Calculated properties

Within DFT (PBE), LaHgAl₃ (space group I4mm, No. 107) is found to have a bulk modulus B0 of 71 GPa. LiAsO3 (space group R-3c) was studied in DFT-LDA, where its bulk modulus B0 equals 59 GPa. Within DFT-LDA, Pb2HfSnO6 (space group C2/m) is found to have a bulk modulus B0 of 179 GPa. BaZrSe₃ (space group Pnma, No. 62) was studied in r2SCAN meta-GGA, where its bulk modulus B0 equals 46 GPa. Within DFT (PBE), cubic perovskite SrNbO₃ (space group Pm3̄m, No. 221) is found to have a bulk modulus B0 of 174 GPa. Within PET-OMat-S+D3(BJ) (machine-learned potential), trigonal Te (space group P3221) is found to have a bulk modulus B0 of 34 GPa. Experiment gives it a bulk modulus of 23 GPa (298 K, isothermal). Fe5Co2Ni3 (space group P2/m) was studied in PET-OMat-S (machine-learned potential), where its bulk modulus B0 equals 156 GPa. Al₆P₅As (space group P3m1, No. 156) was studied in SevenNet-0 (machine-learned potential), where its bulk modulus B0 equals 84 GPa. rock salt NbC was studied in DFT-LDA, where its bulk modulus B0 equals 337 GPa. When it is measured, the bulk modulus is 300 GPa (room-temperature experiment of Brown et al. 1966). ordered Zr₀.₅Hf₀.₅Si (space group Pmc2₁, No. 26) was studied in MACE-MPA-0 (machine-learned potential), where its bulk modulus B0 equals 155 GPa. HfVSi₈C₁₀ (space group Cm, No. 8) was studied in PET-OMat-S (machine-learned potential), where its bulk modulus B0 equals 193 GPa. Within MACE-MPA-0 (machine-learned potential), WFe₂Al (space group Fm3̄m, No. 225) (on the lattice of NbFe2Al) is found to have a bulk modulus B0 of 175 GPa. Cu6SnSb (space group Pmm2) was studied in BLYP (remark: doubtful: it relaxed to a cell whose proportions differ from the given one's by over 8%), where its bulk modulus B0 equals 59 GPa. GaAl₃P₂Sb₂ (space group P4̄m2, No. 115) was studied in SevenNet-l3i5 (machine-learned potential), where its bulk modulus B0 equals 59 GPa. Cu₂In₂S₃Se (space group C2, No. 5) was studied in DFT (PBEsol), where its bulk modulus B0 equals 72 GPa. InAuSb₂ (space group P3m1, No. 156) (on the lattice of InGaSb2) was studied in PET-OMat-S (machine-learned potential), where its bulk modulus B0 equals 42 GPa. Hf3TiC4 (space group Cmmm) was studied in MACE-MPA-0 (machine-learned potential), where its bulk modulus B0 equals 267 GPa. KMgBi (space group P4/nmm, No. 129) was studied in RPBE, where its bulk modulus B0 equals 17 GPa. Within DFT-LDA, cubic VFeSb (on the lattice of NbFeSb) is found to have a bulk modulus B0 of 132 GPa. Sn2Si2CGe3 (space group Cmm2) was studied in SevenNet-l3i5 (machine-learned potential), where its bulk modulus B0 equals 69 GPa. Mn₂SiMoO₇ (space group Cm, No. 8) was studied in MACE-MPA-0 (machine-learned potential), where its bulk modulus B0 equals 99 GPa. ordered In₀.₅Ga₀.₅As (space group P3m1, No. 156) (on the lattice of InGaSb2) was studied in PBE+D4, where its bulk modulus B0 equals 17 GPa. HfWC2 (space group P4/mmm) (on the lattice of HfNbC2) was studied in MACE-MPA-0 (machine-learned potential), where its bulk modulus B0 equals 261 GPa. RuTa₃O₈ (space group R3̄, No. 148) was studied in SevenNet-0 (machine-learned potential), where its bulk modulus B0 equals 227 GPa. Within MACE-MPA-0 (machine-learned potential), WMoPdSi3 (space group Amm2) is found to have a bulk modulus B0 of 214 GPa. Within DFT (PBE), B2 FeRh (space group Pm3̄m, No. 221) is found to have a bulk modulus B0 of 196 GPa. Within MACE-MPA-0 (machine-learned potential), InGa₂AlO₆ (space group R3, No. 146) is found to have a bulk modulus B0 of 184 GPa. Within DFT (PBEsol), ordered Sc₀.₇₅In₀.₂₅N (space group R3̄m, No. 166) is found to have a bulk modulus B0 of 205 GPa. NbMo₂ (space group I4/mmm, No. 139) was studied in PET-OMAD-S (machine-learned potential), where its bulk modulus B0 equals 224 GPa. Within DFT (PBEsol), Mo (space group Im-3m) is found to have a bulk modulus B0 of 278 GPa. In the lab, it shows a bulk modulus of 261 GPa (fiber). Within DFT-LDA, ZrN (space group Fm3̄m, No. 225) (on the lattice of InN) is found to have a bulk modulus B0 of 224 GPa. In experiments on unstrained ZrN (Fm-3m), the bulk modulus is 248 GPa. Within CHGNet 0.3.0 (machine-learned potential), Ru (space group Fm-3m) is found to have a bulk modulus B0 of 284 GPa. Measurements on Ru (P63/mmc) find a bulk modulus of 320.8 GPa (300 K).